Compound; Space group; Case; expt.; Theory; Remark; Result
trigonal Sr2CdBr6; #162; at 1.5 GPa; -; rVV10; -; lowest optical phonon at the zone centre (negative if imaginary) -29.02 cm⁻¹
CsRbK2MgAs2; R3m; -; -; MACE-MPA-0 (machine-learned potential); -; volume 44.2 Å³ per atom
trigonal TaW4Mo; #164; -; -; MACE-MPA-0 (machine-learned potential); without LO-TO splitting; highest zone-center phonon frequency 232 cm⁻¹
beta-cristobalite-type GeO2; #122; +1% biaxial strain in the (001) plane; GeO2 (P42/mnm): thermal conductivity = 52.9 W/(m K) (film, 1100 nm, along c, 300 K, time-domain thermoreflectance); r2SCAN; -; "lowest optical phonon at the zone centre (negative if imaginary) 148.4 cm⁻¹; mean lattice thermal conductivity at 300 K 10.98 W/(m K); lattice thermal conductivity across the c axis at 300 K 12.52 W/(m K); lattice thermal conductivity along the c axis at 300 K 7.905 W/(m K); mean lattice thermal conductivity at 300 K with a single isotope of each element 11.13 W/(m K)"
InAlP2; Pmm2; -; -; r2SCAN; without LO-TO splitting; highest zone-center phonon frequency 452 cm⁻¹
tetragonal InGa3P2Sb2; #115; -; -; PET-MAD-S 1.6 (machine-learned potential); -; lowest optical phonon at the zone centre (negative if imaginary) 57.47 cm⁻¹
cubic In8P7As; #216; -; -; PET-MAD-S 1.6+D3(BJ) (machine-learned potential); -; volume 25.7 Å³ per atom
Y2Pd2PBiO2; P4mm; -; -; mBEEF; doubtful: it includes the strain energy of another functional's geometry; formation energy -1.97 eV per atom
HfAu4Zn3; P4/mmm; -; -; PBEsol; -; formation energy -0.30 eV per atom
orthorhombic CoPS; #31; -; -; PET-OMat-S (machine-learned potential); -; "shear modulus (Hill average) 104.2 GPa; Young's modulus (Hill average) 252.2 GPa; Poisson's ratio (Hill average) 0.210; longitudinal speed of sound in a polycrystal 7.558 km/s; transverse speed of sound in a polycrystal 4.581 km/s; elastic Debye temperature 631.6 K"
monoclinic Cs2CaCd2Te4; #12; -; -; BLYP; doubtful: it includes the strain energy of another functional's geometry; formation energy -1.03 eV per atom
rhombohedral AuAgCl6; #148; -1.5% biaxial strain in the (0001) plane; -; r2SCAN; -; lowest optical phonon at the zone centre (negative if imaginary) 73.17 cm⁻¹
monoclinic LiVSeS2; #8; -; -; PBEsol+DMFT; -; "largest lasting moment of a d shell in the paramagnet 0.000 μB; largest instantaneous moment of a d shell 1.721 μB"
tetragonal MgZrZn2; #123; -; -; r2SCAN+SOC; -; "density of states within about 0.2 eV of the Fermi level 0.481 states/eV per atom; mean Fermi velocity 5.456 10⁵ m/s"
trigonal SnPt4S3Se7; #156; -; -; HSE06; -; calculated band gap 0.57 eV
tetragonal ZnO; #87; -; ZnO (P63mc): volume = 11.80 Å³/atom (diffraction); MS1; -; volume 14.3 Å³ per atom
cubic TaV3; #225; -; -; HSE06; -; formation energy 0.07 eV per atom
hexagonal ScAl2N3; #187; +1.5% uniaxial strain along [1-100]; -; HSE06; -; calculated band gap 3.69 eV
orthorhombic Ta5Zr; #65; -; -; r2SCAN; -; lowest optical phonon at the zone centre (negative if imaginary) 44.83 cm⁻¹
L12 Ni3Al; -; -; -; vdW-DF2; -; volume 12.1 Å³ per atom
ZnHfN2; R-3m; -; -; revTPSS; -; volume 11.0 Å³ per atom
cubic KZnSb; #216; -; -; PET-OMat-S (machine-learned potential); -; lowest optical phonon at the zone centre (negative if imaginary) 111.0 cm⁻¹
NbRuBi; F-43m; -; -; LDA; -; volume 19.7 Å³ per atom
Ge2SiN4; Fd-3m; +3% biaxial strain in the (111) plane, other dimensions held; -; r2SCAN; -; "mean distance to the nearest neighbour 1.885 Å; shortest distance from Ge to its first shell of neighbours 2.020 Å; longest distance from Ge to its first shell of neighbours 2.024 Å"